Calculated properties

Ta2VC3 (space group Immm) by PET-OMAD-S (machine-learned potential) => volume 10.3 Å³ per atom
anhydrite (CaSO4) (space group Cmcm) by PBE => volume 13.4 Å³ per atom [measured: volume = 12.72 Å³/atom (diffraction)]
La2ScInO6 (space group #14), biaxial ε_∥ = -2.4%, (001) plane by MACE-MPA-0 (machine-learned potential) => volume 13.7 Å³ per atom
ordered Hf0.4Zr0.6N (space group #166) by PET-OMAD-S (machine-learned potential) => volume 11.6 Å³ per atom
high quartz (SiO2) by non-SCC DFTB (tight binding) => volume 13.0 Å³ per atom [measured: volume = 13.23 Å³/atom (diffraction)]
pre-perovskite PbTiO3 (space group #87) by PET-OMat-S (machine-learned potential) => volume 15.4 Å³ per atom [measured: volume = 14.65 Å³/atom (293 K, diffraction)]
CuPt-ordered GaP0.5As0.5 by PBE => volume 22.2 Å³ per atom
ordered CoGe0.25Si0.75 (space group #4), +2.4% uniaxial deformation along [010] by SevenNet-l3i5 (machine-learned potential) => volume 12.1 Å³ per atom
RbF (space group Pm-3m) by PBE => volume 20.6 Å³ per atom [measured: RbF (Fm-3m): volume = 22.43 Å³/atom (diffraction)]
VO2(B) (space group #12) by PET-OMat-S (machine-learned potential) => volume 12.0 Å³ per atom [measured: volume = 11.42 Å³/atom (diffraction)]
Re2Si (space group #139) by PBEsol => volume 13.4 Å³ per atom
YScO3 (space group #140) by PBEsol => volume 12.1 Å³ per atom